DFT results

triclinic PtPdS4O10 (P-1), at the lattice parameters of PdPtSe4O10; HSE06@PBE; theoretical band gap 2.5 eV
monoclinic TaWMo2 intermetallic (P2/m), biaxial ε∥ = -1%, (001) plane; RPBE; theoretical band gap 0.0 eV
tetragonal CaZn2Ga2 intermetallic (P4/nmm), at the lattice parameters of BaZn2Ga2; rSCAN; theoretical band gap 0.0 eV
rhombohedral Zn3InGaO6 (zinc indium gallium oxide) (R3m), biaxial ε∥ = +1.2%, (0001) plane; PBEsol; theoretical band gap 1.0 eV [experimental value: Zn3InGaO6 (amorphous): optical gap = 2.95 eV (298 K, nominal target composition, film Zn content differs, Tauc plot)]
cubic Cs2RbInF6 (cesium rubidium indium fluoride) (Fm-3m); r²SCAN; theoretical band gap 6.4 eV
monoclinic ordered Hf0.5Zr0.5Cl4 (P2); HSE06@PBE; theoretical band gap 5.2 eV
Pb2HfTiO6 (Fm-3m); mBJ; theoretical band gap 3.1 eV
KLaTi2O6 (P4/mmm), -2.4% biaxial strain in the (001) plane; PBEsol; theoretical band gap 2.0 eV
monoclinic ordered MgGe0.5Sn0.5N2 (Pc), biaxial ε∥ = +2%, (001) plane; HSE06@PBE; theoretical band gap 2.6 eV
YScNb2O8 (P1), -1.5% uniaxial strain along [010]; GLLB-SC; theoretical band gap 5.1 eV
tetragonal PbSnO2 (lead tin oxide) (P4/nmm); LDA; theoretical band gap 0.7 eV
tetragonal Ba2ZrSnO6 (barium zirconium tin oxide) (P4/mmm), P = 8 GPa; r2SCANh; theoretical band gap 5.4 eV [experimental value: BaZr0.5Sn0.5O3 (alloy, Pm-3m) at ambient pressure: band gap = 4.2 eV (UV-vis diffuse reflectance at room temperature)]
trigonal ordered Mg0.125Zn0.875S0.75Se0.25 (P3m1); PBEsol; theoretical band gap 1.5 eV
monoclinic ordered Sn0.125Si0.875C (Cm); PBE0@PBE; theoretical band gap 3.2 eV
trigonal ordered WS0.75Se1.25 (P3m1), +2.25% axial strain in the [0001] direction; HSE06@PBE; theoretical band gap 1.3 eV
CdCl2 (P42/mnm); HSE06@PBE; theoretical band gap 3.8 eV [experimental value: CdCl2 (phase not stated): band gap = 6.7 eV (35 K, approximate, onset of interband transition above exciton peak, reflectance)]
stishovite (silica) (P4_2/mnm); PW91; theoretical band gap 5.2 eV [experimental value: optical gap = 8.75 eV (single crystal, 290 K, optical absorption threshold)]
monoclinic Cu6SeS5 (Cm); AM05; theoretical band gap 0.0 eV
SnMgO2, sheet, +1% biaxial strain in its plane; r²SCAN; theoretical band gap 2.6 eV
cubic CuPt7 intermetallic (Fm-3m), +1% axial strain in the [110] direction; PBE; theoretical band gap 0.0 eV
monoclinic Fe2PtPdNi8 intermetallic (Pm), -3% axial strain in the [001] direction; PBE; theoretical band gap 0.0 eV
tetragonal LiCu2P2 (lithium copper phosphide) (I4/mmm), +2.4% axial strain in the [001] direction; PBEsol; theoretical band gap 0.0 eV
gallium arsenide, +2% axial strain in the [111] direction; GW (G₀W₀@PBE); theoretical band gap 0.8 eV [experimental value: unstrained GaAs (zincblende, F-43m): band gap = 1.42 eV (300 K, spectroscopic ellipsometry)]
AlB2-type VB2 (P6/mmm), -0.8% uniaxial strain along [1-100]; PBE; theoretical band gap 0.0 eV [experimental value: unstrained VB2 (P6/mmm): band gap = 0 eV (a metal, no gap)]